Computed values

compound; symmetry; case; expt.; theory; result
monoclinic wolframite scandium orthoniobate; -; Re substitutional on Nb, dopant: Re, 12.5%; -; HISS; "theoretical ε(lowest unoccupied) − ε(highest occupied) 2.790 eV; total magnetic moment per cell 2 μB; largest on-site spin moment 1.087 μB"
orthorhombic Mn2SnS4; Cmmm; P substitutional on S (5-fold site), 1 out of 16; -; BLYP; theoretical ε(lowest unoccupied) − ε(highest occupied) 0.000 eV
tetragonal ZrTi3Fe4; P4/mmm; neutral Fe on the Ti site (site 3 of 3), periodic cell with 32 atoms; -; r2SCAN; "D(E) averaged from about 0.4 eV below to about 0.4 eV above E_F 0.703 states/eV per atom; spin polarization P close to the Fermi level -19.17 %; total magnetic moment per cell 11.78 μB; largest on-site spin moment 2.831 μB"
LaBiAl2O6; R3; neutral Bi-on-Al antisite (site 2 of 2), 40-atom cell; -; HSE06; "theoretical max. energy gap near E_F 2.744 eV; theoretical ε(lowest unoccupied) − ε(highest occupied) 2.744 eV"
Co2ZnSi; Cmmm; -; -; SevenNet-0 (machine-learned potential); "c44 102.8 GPa; VRH Poisson's ratio 0.370; longitudinal wave velocity of the polycrystalline aggregate 6.415 km s⁻¹; transverse acoustic velocity v_T in polycrystalline form 2.911 km s⁻¹; Θ_D (elastic) 434.5 K"
chalcopyrite CuBS2; -; -; optical gap 3.61 eV (at an unstated temperature, by diffuse reflectance, on a powder); HSE06; "theoretical max. energy gap near E_F 2.747 eV; theoretical ε(lowest unoccupied) − ε(highest occupied) 2.747 eV"
tetragonal K2PtH4 (100) surface; P42/mnm; film 5.6 angstroms in thickness; -; HSE06; theoretical E_gap 4.21 eV
monoclinic Ga6N5Sb; Pm; -; -; r2SCAN; D(E) averaged from about 0.4 eV below to about 0.4 eV above E_F 0.103 states/eV per atom